formula & symmetry & case & functional & remark & result & measured \\
\hline
stibnite antimony sulfide & - & Ir$_{Sb}$ (3-fold site), 1 in every 24 substituted & DD-RSH-CAM & - & theoretical largest E$_g$ near the Fermi energy 1.652 eV; theoretical energy of the lowest unoccupied state relative to the highest occupied state 1.652 eV & undoped Sb2S3 (Pnma): band gap 1.62 eV \\
double perovskite Ba$_2$MoNiO$_6$ & - & - & HSE06 hybrid DFT & not the ground state & theoretical largest E$_g$ near the Fermi energy 3.303 eV; theoretical energy of the lowest unoccupied state relative to the highest occupied state 3.303 eV; max. atomic spin moment m$_s$ 1.772 μB & ordered moment 2.04 μB (for Ni, neutron powder diffraction) \\
monazite-type CaSeO4 & P21/c & F substituting for O (site 4 of 4), 1 in 16 & TPSSh & - & theoretical largest E$_g$ near the Fermi energy 2.866 eV; theoretical energy of the lowest unoccupied state relative to the highest occupied state 1.700 eV; net spin magnetization integrated over the cell 1 μB; max. atomic spin moment m$_s$ 0.244 μB & - \\
In3Ga2P2Sb3 & C2 & - & evGW0@r2SCAN & - & theoretical largest E$_g$ near the Fermi energy 0.742 eV; theoretical energy of the lowest unoccupied state relative to the highest occupied state 0.742 eV & - \\